Simulation summary

According to HSE06 hybrid DFT, a (100)-oriented surface of lutetium iron germanide (LuFe4Ge2) [#136] (t_film = 7.0 Å) has a calculated band gap of 0.00 eV.
At the r2SCAN+SOC level, SrAc2S2H4 [#139] shows a formation energy of -1.43 eV per atom.
At the PET-OMat-S (machine-learned potential) level, the Rh-Ni compound RhNi4 [#87] shows a formation energy of 0.01 eV per atom.
At the r2SCAN meta-GGA level, V substituting for Ti (next to 2 As and 10 Ti) in Ti3As [I-4] (1 in 24) shows a substitution energy of 0.49 eV.
According to r2SCAN+SOC, the Sr-Ga-Al-Sn compound Sr5Ga2Al3Sn [#187] has a density of states within about 0.4 eV of the Fermi level of 0.329 states/eV per atom.
At the TASK level, tetragonal silicon(IV) sulfide [#122] shows a calculated widest gap near the Fermi level of 4.380 eV and a calculated gap between filled and empty levels of 4.380 eV.
According to TPSS, Ga substituting for As in Ti4As3 [I-43d] (1 in 12) has a density of states within about 0.4 eV of the Fermi level of 0.745 states/eV per atom.
According to HSE06 hybrid DFT, a neutral Sr self-interstitial (Sr_{i}) in strontium lutetium bismuth oxide (Sr2LuBiO6) [#12] (simulation box of 30 atoms) has a calculated gap between filled and empty levels of 1.817 eV.
According to DFT-LDA, a neutral Ti interstitial in HfTiN [P3m1] (27-atom cell, from the pure elements) (remark: doubtful: it includes the strain energy of another functional's geometry) has a formation energy of 2.67 eV.
At the HSE06 hybrid DFT level, a (110)-oriented surface of sodium silver chloride (Na2AgCl3) [#139] (t_film = 11.1 Å) shows a mean distance to the nearest neighbour of 2.757 Å, a distance between the film's outermost nuclei of 8.550 Å and a shortest distance between two atoms of 2.738 Å.
At the SevenNet-0 (machine-learned potential) level, Ge substituting for Ga (6-fold site) in Ni6Ga8Al [R-3] (1 in 16) shows a substitution energy of 0.24 eV.
At the r2SCAN meta-GGA level, the ordered Zr0.5Ti0.5C(11-20) surface [#166] (t_film = 8.0 Å) shows a calculated band gap of 0.00 eV.
At the DFT (PBEsol) level, a (100)-oriented surface of V-Mo compound V5Mo2 [#12] (t_film = 9.0 Å) shows a work function of 3.89 eV.
At the r2SCAN meta-GGA level, antiperovskite Sc3InN [#221] shows a volume of 17.8 Å³ per atom. In the lab, it shows a volume of 17.60 Å³/atom (diffraction).
According to TM, Y6PSb5 [C2/m] (remark: doubtful: it includes the strain energy of another functional's geometry) has a formation energy of -1.27 eV per atom.
At the HSE06 hybrid DFT level, a vanadium-on-Cr substitution in rubidium gallium chromium oxide (RbGaCr2O8) [#12] (1 in every 6 substituted) shows a lattice constant a of 8.899 Å, a lattice constant b of 5.440 Å, a lattice constant c of 8.123 Å, a mean distance from the doped site to its 4 nearest neighbours of 1.699 Å and a change in volume per atom of 1.344 %.